Simulation summary

## InAlB$_{2}$N$_{4}$ [No. 6]
PBE results
remark: doubtful
directional harmonic mean hole mass ⟨1/m$_{h}$*⟩⁻¹: 0.509 m_e

## YGa$_{2}$N$_{3}$ [No. 164]
r2SCAN+rVV10 results
remark: doubtful
directional harmonic mean hole mass ⟨1/m$_{h}$*⟩⁻¹: 0.714 m_e

## SiPCl [No. 1], uniaxial [001] strain of -0.8%
GLLB-SC results
directional harmonic mean hole mass ⟨1/m$_{h}$*⟩⁻¹: 0.515 m_e

## K3PCl6 [Fm-3m]
LDA results
directional harmonic mean hole mass ⟨1/m$_{h}$*⟩⁻¹: 1.304 m_e

## GaB2N2P [Amm2]
r2SCAN+rVV10 results
remark: doubtful
directional harmonic mean hole mass ⟨1/m$_{h}$*⟩⁻¹: 0.721 m_e

## Ba$_{2}$LaNbO$_{6}$ [No. 12], biaxially strained by -2.4% in the (001) plane
PW91 results
directional harmonic mean hole mass ⟨1/m$_{h}$*⟩⁻¹: 2.396 m_e

## SnO [No. 31], uniaxial [001] strain of +2%, laterally clamped
PBE+D3(BJ) results
directional harmonic mean hole mass ⟨1/m$_{h}$*⟩⁻¹: 0.866 m_e

## InAl$_{4}$Sb$_{5}$ [No. 160], at 1 GPa
r²SCAN results
directional harmonic mean hole mass ⟨1/m$_{h}$*⟩⁻¹: 0.208 m_e

## 2H-WS$_{2}$
r2SCAN+rVV10 results
directional harmonic mean hole mass ⟨1/m$_{h}$*⟩⁻¹: 0.656 m_e
arithmetic mean of the Voigt and Reuss shear moduli: 43.24 GPa
modulus of elasticity (Hill average): 104.7 GPa
stiffness matrix element C11: 256.2 GPa
stiffness matrix element C12: 59.40 GPa
measured: WS2 (P63/mmc): Young's modulus 302.4 GPa (monolayer); WS2 (single layer, P63/mmc): hole mass 0.4 m_e (monolayer, film, 110 K, ARPES)

## Mo3WS8 [Pmm2], -1.6% biaxial strain in the (010) plane
GFN1-xTB (tight binding) results
remark: doubtful: it relaxed to a cell whose proportions differ from the given one's by over 8%
directional harmonic mean hole mass ⟨1/m$_{h}$*⟩⁻¹: 1.074 m_e
E(ε) − E(0): 5.768 meV atom⁻¹
mean in-plane normal stress in the tension-positive convention: -3.381 GPa

## Sn$_{2}$SiGeO$_{8}$ [No. 47], biaxially strained by -1% in the (001) plane
PBEsol results
directional harmonic mean hole mass ⟨1/m$_{h}$*⟩⁻¹: 1.709 m_e
E(ε) − E(0): 4.235 meV atom⁻¹
mean in-plane normal stress in the tension-positive convention: -6.317 GPa

## Ga$_{3}$AlSbPAs$_{2}$ [No. 6], +1.5% biaxial strain in (001), no Poisson relaxation
PBEsol results
remark: doubtful
directional harmonic mean hole mass ⟨1/m$_{h}$*⟩⁻¹: 0.289 m_e

## KNaNb$_{2}$O$_{6}$ [No. 160], shear strain of +1.2% between the [0001] and [1-100] directions
r²SCAN results
remark: doubtful
directional harmonic mean hole mass ⟨1/m$_{h}$*⟩⁻¹: 1.640 m_e

## ScAlN$_{2}$ [No. 123]
optB86b-vdW results
directional harmonic mean hole mass ⟨1/m$_{h}$*⟩⁻¹: 0.288 m_e

## AlB$_{5}$N$_{6}$ [No. 8]
LAK results
directional harmonic mean hole mass ⟨1/m$_{h}$*⟩⁻¹: 0.989 m_e

## NaInO$_{2}$ [No. 166], uniaxial [11-20] strain of -1%
revPBE+D3(BJ) results
remark: doubtful
directional harmonic mean hole mass ⟨1/m$_{h}$*⟩⁻¹: 1.600 m_e

## HfWO$_{5}$ [No. 107]
PBE results
remark: doubtful
directional harmonic mean hole mass ⟨1/m$_{h}$*⟩⁻¹: 1.631 m_e

## CsBiZr$_{2}$O$_{6}$ [No. 123]
rSCAN results
remark: doubtful
directional harmonic mean hole mass ⟨1/m$_{h}$*⟩⁻¹: 1.931 m_e

## Cd3ZnS4 [Cm], +2.4% uniaxial strain along [100], other dimensions held
PBEsol results
directional harmonic mean hole mass ⟨1/m$_{h}$*⟩⁻¹: 0.337 m_e
E(ε) − E(0): 3.675 meV atom⁻¹
axial stress under uniaxial loading (tensile positive): 2.304 GPa

## Ba4PbHf5O15 [P4/mmm], on the lattice of Ba4PbTi5O15
mBJ results
directional harmonic mean hole mass ⟨1/m$_{h}$*⟩⁻¹: 1.296 m_e

## pyrochlore Y$_{2}$Mn$_{2}$O$_{7}$, biaxially strained by +0.75% in the (001) plane
PBEsol results
remark: doubtful
directional harmonic mean hole mass ⟨1/m$_{h}$*⟩⁻¹: 1.937 m_e

## TiO$_{2}$ [No. 225], with the lattice vectors of ZrO$_{2}$
MS2 results
directional harmonic mean hole mass ⟨1/m$_{h}$*⟩⁻¹: 0.569 m_e
measured: unstrained TiO2 (anatase, I41/amd): hole mass 0.8 m_e

## β-ZrNCl, biaxially strained by -3% in the (0001) plane
r²SCAN results
directional harmonic mean hole mass ⟨1/m$_{h}$*⟩⁻¹: 0.815 m_e

## wurtzite SnC, biaxially strained by +0.75% in the (0001) plane
PBEsol results
directional harmonic mean hole mass ⟨1/m$_{h}$*⟩⁻¹: 0.246 m_e
E(ε) − E(0): 1.820 meV atom⁻¹
mean in-plane normal stress in the tension-positive convention: 2.398 GPa

## Mg$_{2}$SnSiN$_{4}$ [No. 82]
TPSS results
directional harmonic mean hole mass ⟨1/m$_{h}$*⟩⁻¹: 1.074 m_e

## Ga$_{2}$SeS [No. 160]
PBE results
directional harmonic mean hole mass ⟨1/m$_{h}$*⟩⁻¹: 0.309 m_e

## W$_{3}$MoS$_{8}$ [No. 187], at 3 GPa
r²SCAN results
directional harmonic mean hole mass ⟨1/m$_{h}$*⟩⁻¹: 0.559 m_e

## P$_{2}$Se$_{3}$, ultrathin sheet, uniaxially strained in-plane by -1%, normal to a shortest lattice vector
PBE results
remark: doubtful: it relaxed to a cell whose proportions differ from the given one's by over 8%
directional harmonic mean hole mass ⟨1/m$_{h}$*⟩⁻¹: 3.461 m_e
E(ε) − E(0): 0.391 meV atom⁻¹
2D uniaxial stress σ (positive in tension): -0.227 N/m

## BaCaZr$_{2}$O$_{6}$ [No. 121], with the lattice vectors of SrCaZr$_{2}$O$_{6}$
LDA results
directional harmonic mean hole mass ⟨1/m$_{h}$*⟩⁻¹: 1.196 m_e

## cubic K$_{2}$TeCl$_{6}$
revPBE+SOC results
directional harmonic mean hole mass ⟨1/m$_{h}$*⟩⁻¹: 2.960 m_e

## KAg$_{2}$PS$_{4}$ [No. 121], biaxially strained by +1% in the (100) plane
PBEsol results
directional harmonic mean hole mass ⟨1/m$_{h}$*⟩⁻¹: 0.589 m_e
E(ε) − E(0): 0.548 meV atom⁻¹
mean in-plane normal stress in the tension-positive convention: 0.436 GPa

## Ga$_{2}$PAs [No. 156], with the lattice vectors of Al$_{2}$PAs
PBEsol results
directional harmonic mean hole mass ⟨1/m$_{h}$*⟩⁻¹: 0.152 m_e